trigonal TiW3Al2C2 in P3m1 by r²SCAN → DOS within ~0.2 eV of E_F 0.395 states/eV per atom, VRH shear modulus G 123.0 GPa, VRH-averaged elastic modulus E 307.4 GPa, C11 337.8 GPa, C12 89.36 GPa, C13 163.1 GPa
TiW2 in P-3m1 by PBE → DOS within ~0.2 eV of E_F 1.068 states/eV per atom, average Fermi velocity 3.642 10⁵ m/s
tetragonal LaNi2B2C in I4/mmm by WC → DOS within ~0.2 eV of E_F 0.377 states/eV per atom
ZrAl3 in Pm-3m, on the lattice of ZrIr3 by LDA → DOS within ~0.2 eV of E_F 0.398 states/eV per atom, average Fermi velocity 7.915 10⁵ m/s
rock-salt YSe, ε_biax = +2% in the (001) plane by r²SCAN → DOS within ~0.2 eV of E_F 0.506 states/eV per atom, average Fermi velocity 8.261 10⁵ m/s, isotropically averaged Drude plasma energy 6.273 eV, in-plane Drude plasma frequency 6.207 eV, c-axis unscreened plasma energy 6.404 eV, bulk resistivity × MFP, directional mean 10.96 10⁻¹⁶ Ω m²
A15 Nb3Sn by r²SCAN → DOS within ~0.2 eV of E_F 1.336 states/eV per atom
tetragonal TaAs2 in I4/mmm by r²SCAN → DOS within ~0.2 eV of E_F 0.408 states/eV per atom, average Fermi velocity 9.523 10⁵ m/s
WHfC2 in P-6m2 by revTPSS → DOS within ~0.2 eV of E_F 0.309 states/eV per atom, average Fermi velocity 7.138 10⁵ m/s
tetragonal Ru2GeSi in P4/mmm by LDA → DOS within ~0.2 eV of E_F 0.149 states/eV per atom
NiCu2Al in F-43m by WC → DOS within ~0.2 eV of E_F 0.392 states/eV per atom, average Fermi velocity 8.272 10⁵ m/s
hcp Ag in P63/mmc by LDA → DOS within ~0.2 eV of E_F 0.269 states/eV per atom, average Fermi velocity 13.68 10⁵ m/s, isotropically averaged Drude plasma energy 9.349 eV, in-plane Drude plasma frequency 9.359 eV, c-axis unscreened plasma energy 9.331 eV, bulk resistivity × MFP, directional mean 7.938 10⁻¹⁶ Ω m²; vs expt.: Ag (Fm-3m): plasma energy = 9.2 eV (Drude fit with constant interband permittivity), plasma energy = 9.1 eV (300 K, infrared Drude fit), plasma energy = 9.17 eV (Drude fit to measured dielectric function)
L21 ScPt2In by LDA → DOS within ~0.2 eV of E_F 0.460 states/eV per atom, average Fermi velocity 7.388 10⁵ m/s
AlMoC2 in P-6m2 by PBE → DOS within ~0.2 eV of E_F 0.240 states/eV per atom, average Fermi velocity 7.502 10⁵ m/s
Cu2Al3 in P-3m1 by r²SCAN → DOS within ~0.2 eV of E_F 0.214 states/eV per atom, isotropically averaged Drude plasma energy 6.188 eV, in-plane Drude plasma frequency 6.380 eV, c-axis unscreened plasma energy 5.787 eV, bulk resistivity × MFP, directional mean 13.97 10⁻¹⁶ Ω m², basal-plane ρλ 13.35 10⁻¹⁶ Ω m²
PdCuSnSb in P3m1, on the lattice of PdAuSnSb by WC → DOS within ~0.2 eV of E_F 0.418 states/eV per atom, average Fermi velocity 8.449 10⁵ m/s
MoRu3 in P-6m2 by r²SCAN → DOS within ~0.2 eV of E_F 0.929 states/eV per atom, average Fermi velocity 4.804 10⁵ m/s, isotropically averaged Drude plasma energy 7.111 eV, in-plane Drude plasma frequency 7.392 eV, c-axis unscreened plasma energy 6.514 eV, bulk resistivity × MFP, directional mean 5.583 10⁻¹⁶ Ω m²
rhombohedral RuRh in R-3m by r²SCAN → DOS within ~0.2 eV of E_F 0.976 states/eV per atom, average Fermi velocity 6.387 10⁵ m/s, isotropically averaged Drude plasma energy 9.444 eV, in-plane Drude plasma frequency 9.713 eV, c-axis unscreened plasma energy 8.881 eV, bulk resistivity × MFP, directional mean 4.106 10⁻¹⁶ Ω m²
AlB2-type MgB2 in P6/mmm, at 20 gigapascals by r²SCAN → DOS within ~0.2 eV of E_F 0.206 states/eV per atom, average Fermi velocity 9.069 10⁵ m/s, isotropically averaged Drude plasma energy 7.570 eV, in-plane Drude plasma frequency 7.621 eV, c-axis unscreened plasma energy 7.466 eV, bulk resistivity × MFP, directional mean 8.460 10⁻¹⁶ Ω m²; vs expt.: MgB2 (P6/mmm): plasma energy = 6.3 eV (roughly, along c, from the spectral weight below 1.7 eV, at room temperature, by ellipsometry and reflectivity, on a single crystal); MgB2 (P6/mmm) at ambient pressure: plasma energy = 6.3 eV (in the basal plane, 295 K, ellipsometry and reflectivity)
rutile-type OsO2 by r²SCAN (remark: doubtful) → DOS within ~0.2 eV of E_F 0.370 states/eV per atom
cubic Cu3Al in Pm-3n by PBE → DOS within ~0.2 eV of E_F 0.266 states/eV per atom
rock-salt NbC, ε_biax = -0.8% in the (111) plane by AM05 → DOS within ~0.2 eV of E_F 0.361 states/eV per atom, average Fermi velocity 8.125 10⁵ m/s, isotropically averaged Drude plasma energy 7.539 eV, in-plane Drude plasma frequency 7.578 eV, c-axis unscreened plasma energy 7.462 eV, bulk resistivity × MFP, directional mean 7.115 10⁻¹⁶ Ω m²
tetragonal Hf2Pd in I4/mmm by r²SCAN → DOS within ~0.2 eV of E_F 0.588 states/eV per atom, average Fermi velocity 4.940 10⁵ m/s, isotropically averaged Drude plasma energy 4.778 eV, in-plane Drude plasma frequency 4.855 eV, c-axis unscreened plasma energy 4.620 eV, bulk resistivity × MFP, directional mean 12.11 10⁻¹⁶ Ω m²
Nb, at 6 gigapascals by WC → DOS within ~0.2 eV of E_F 1.447 states/eV per atom, average Fermi velocity 5.850 10⁵ m/s
In2NAs in R3m by PBE → DOS within ~0.2 eV of E_F 0.184 states/eV per atom, average Fermi velocity 3.552 10⁵ m/s